When SbGaSe2Te (Cm, #8) (+2.4% [001] uniaxial strain) is calculated with PBE+D3(BJ), the average volume per atom is 26 A^3/atom. We ran PBE on ZnCdO2 (Cm) (+1% biaxial strain in the (010) plane) and found that its average volume per atom is 15 A^3/atom. When ZrSnSe4 (P-3m1, #164) is calculated with PBE+D3(BJ), the average volume per atom is 25 A^3/atom. We ran rigid-ion Morse (force field) on Ba3SrSn4O12 (Pmm2, #25) (-1.2% [100] uniaxial strain) (remark: doubtful) and found that its average volume per atom is 14 A^3/atom. When SnSiO4 (Imm2, #44) is calculated with rigid-ion Morse (force field), the average volume per atom is 23 A^3/atom. We ran PET-OMAD-S (machine-learned potential) on InGa4P4Sb (R3m, #160) and found that its average volume per atom is 23 A^3/atom. We ran PBEsol on B3AlN2P2 (P3m1, #156) and found that its average volume per atom is 10 A^3/atom. When Hf2ZrVO8 (Cmmm, #65) is calculated with MACE-MPA-0 (machine-learned potential), the average volume per atom is 12 A^3/atom. We ran rev-vdW-DF2 on RbNb2O5 (Cmmm, #65) ((001)-plane biaxial strain: -1.5%) and found that its average volume per atom is 13 A^3/atom. When K2TeBrF6 (Fm-3m, #225) is calculated with SevenNet-0 (machine-learned potential), the average volume per atom is 24 A^3/atom. We ran PET-OMat-S (machine-learned potential) on NbSn3S8 (Cmmm, #65) (under 1.5 GPa pressure) and found that its average volume per atom is 22 A^3/atom. We ran PET-OMAD-S (machine-learned potential) on LaBiAl2O6 (P-3m1, #164) (remark: doubtful: it relaxed to a cell whose proportions differ from the given one's by over 8%) and found that its average volume per atom is 13 A^3/atom. We ran PBEsol on KBiHf2O6 (Amm2, #38) ((100)-plane biaxial strain: -1.5%) and found that its average volume per atom is 14 A^3/atom. We ran SevenNet-l3i5 (machine-learned potential) on SrZrNi4P4 (C2/m) (at 3 GPa) and found that its average volume per atom is 14 A^3/atom. When β-trisilicon tetranitride (P6_3/m, #176) (under 2.5 GPa pressure) is calculated with GFN1-xTB (tight binding), the average volume per atom is 11 A^3/atom. Experiment gives Si3N4 (P63/m) at ambient pressure a volume of 10.39 Å³/atom (200 K, diffraction). We ran PBE on Y3LuO6 (R3, #146) ((0001)-plane biaxial strain: +3.6%) and found that its average volume per atom is 15 A^3/atom. When MgCdZn2O4 (Amm2, #38) is calculated with PBEsol, the average volume per atom is 13 A^3/atom. When NbMo3S8 (P-6m2, #187) is calculated with LDA, the average volume per atom is 17 A^3/atom. When TiGe (R-3m) is calculated with r2SCAN, the average volume per atom is 16 A^3/atom. We ran MACE-MPA-0+D3(BJ) (machine-learned potential) on lanthanum aluminium oxide (Imma, #74) (+2% [001] uniaxial strain) and found that its average volume per atom is 11 A^3/atom. In experiments on unstrained LaAlO3 (Pm-3m), the volume is 11.08 Å³/atom (diffraction). When HfZr2TiO8 (Cmm2) (+2.4% biaxial strain in the (001) plane) is calculated with PET-MAD-S 1.6+D3(BJ) (machine-learned potential), the average volume per atom is 12 A^3/atom. When Li2GeWO6 (P4/m, #83) is calculated with r²SCAN+rVV10, the average volume per atom is 10 A^3/atom. When tetragonal BaO2 (I4/mmm) is calculated with MACE-MPA-0 (machine-learned potential), the average volume per atom is 17 A^3/atom. In the lab, it shows a volume of 16.52 Å³/atom (diffraction). We ran PET-OMat-S (machine-learned potential) on Mg6SSe4Te (P3m1) and found that its average volume per atom is 27 A^3/atom. We ran PET-OMat-S (machine-learned potential) on RuCoIr (I4mm) and found that its average volume per atom is 13 A^3/atom. When In5GaN6 (Pmm2) is calculated with r2SCAN, the average volume per atom is 15 A^3/atom. When Pb2ZrNbO6 (P4/mmm) (at 8 GPa) is calculated with r2SCAN, the average volume per atom is 13 A^3/atom. We ran PET-OMat-S (machine-learned potential) on Sr2TiMnO6 (P4/mmm) (at 4 GPa) (remark: not the ground state) and found that its average volume per atom is 12 A^3/atom. We ran PBE+D3(BJ) on WMoS2Se2 (P3m1, #156) ((0001)-plane biaxial strain: -2.4%) and found that its average volume per atom is 18 A^3/atom. We ran PBEsol on Cd2SeTe (P3m1, #156) and found that its average volume per atom is 31 A^3/atom. When BaSrSnTiO6 (Pmm2, #25) is calculated with PBE, the average volume per atom is 14 A^3/atom. When Fe3Pt2Pd3 (P-4m2, #115) is calculated with PET-OMat-S (machine-learned potential), the average volume per atom is 14 A^3/atom.